With PBEsol0, we obtain for Mg1 Te3 Zn2 (space group Cm, no. 8) (uniaxial ε_[100] = +3%, ε⊥ = 0) a calculated Eg of 2.59 eV.

Calculations on Al1 Ga1 In4 N6 (space group P3m1, no. 156) (-1% axial strain in the [11-20] direction) with LDA yield a calculated Eg of 0.32 eV.

With LDA, we obtain for As2 Mo1 Nb1 (space group Pmm2, no. 25) ((010)-plane biaxial strain: +3%) a calculated Eg of 0.00 eV.

With HSE06, we obtain for ZrSi3O8 (space group C2/m) a calculated Eg of 4.86 eV.

Calculations on ordered Hg0.5Zn0.5Te (space group P6_3mc, no. 186) with PBE0 (remark: doubtful: differences from other cells or methods may come from unequal k-meshes, smearings or other settings) yield a calculated Eg of 1.33 eV.

With GLLB-SC, we obtain for ordered Cd0.25Zn0.75S (space group P3m1, no. 156) a calculated Eg of 2.80 eV. When Cd0.25Zn0.75S (alloy, P63mc) is measured, the band gap is 3.2 eV (film, optical absorption).

Calculations on Al5 In1 N6 (space group Cm, no. 8) (-1% axial strain in the [100] direction) with PBEsol yield a calculated Eg of 2.51 eV.

Calculations on rock-salt AgBr (space group Fm-3m) with HSE03 yield a calculated Eg of 1.81 eV. In the lab, AgBr (Fm-3m) shows a band gap of 2.5 eV (powder, UV-vis diffuse reflectance).

With PBE, we obtain for Li1 Nb1 O2 S1 (space group Cc, no. 9) (under biaxial strain of +2.25% in the (001) plane, other dimensions fixed) a calculated Eg of 0.74 eV.

Calculations on SnC (space group P63mc) (-2.4% uniaxial strain along [1-100]) with GW (G₀W₀@PBEsol) yield a calculated Eg of 1.34 eV.

With PBE0@PBE, we obtain for Ba1 Hf2 O6 Sr1 (space group P4/mmm, no. 123) (ordering with P4/mmm symmetry, 33% of pairs unlike) a calculated Eg of 6.02 eV.

Calculations on Ba1 O2 S1 V1 (space group Pmm2, no. 25) (AFM, alternating (010) planes) with r²SCAN+rVV10 yield a calculated Eg of 0.00 eV.

With HSE06@PBE, we obtain for fluorite-type SrF2 a calculated Eg of 9.11 eV.

Calculations on Ca1 F2 (space group Fm-3m, no. 225) with PBE0@PBE yield a calculated Eg of 10.23 eV. Measurements on it find a band gap of 12.0 eV.

With LDA, we obtain for cubic BaZrO3 (space group Pm-3m, no. 221) (+0.8% axial strain in the [111] direction) a calculated Eg of 3.08 eV. Experimentally, unstrained BaZrO3 (cubic perovskite, Pm-3m) has a band gap of 4.74 eV (UV-visible transmittance).

With rev-vdW-DF2, we obtain for S1 Se1 Ta1 (space group P6_3mc, no. 186) a calculated Eg of 0.00 eV. Measurements on S1 Se1 Ta1 (phase not stated) find a band gap of 0 eV (a metal, no gap).

Calculations on C1 Li1 (space group Immm, no. 71) with r2SCAN yield a calculated Eg of 3.79 eV.

Calculations on LaScO3 (space group P3m1) with HSE06 yield a calculated Eg of 5.09 eV. Measurements on LaScO3 (Pnma) find a band gap of 6.0 eV (onset of optical conductivity).

With PBE0@PBE, we obtain for O5 Ta2 (space group Cmmm, no. 65) a calculated Eg of 4.64 eV. In the lab, O5 Ta2 (phase not stated) shows a band gap of 4.0 eV.

Calculations on YNbO4 (space group P21/c) with HSE06@PBE yield a calculated Eg of 4.09 eV. Experimentally, YNbO4 (monoclinic fergusonite, C2/c) has a band gap of 4.56 eV (powder, 300 K, diffuse reflectance).

Calculations on MgZnO2 (space group Pm) with vdW-DF-cx yield a calculated Eg of 1.79 eV. In the lab, Mg0.5Zn0.5O (alloy) shows a band gap of 4.5 eV (film, metastable solid solution).

With SCAN, we obtain for Mo1 W2 (space group Fmmm, no. 69) a calculated Eg of 0.00 eV.

With AM05, we obtain for rhombohedral Al4C3 a calculated Eg of 1.15 eV. Experimentally, it has a band gap of 2.3 eV (single crystal, optical absorption).

With GW (G₀W₀@PBE), we obtain for ordered Ga0.5Al0.5N (space group P3m1, no. 156) ((0001)-plane biaxial strain: -1%) a calculated Eg of 3.94 eV.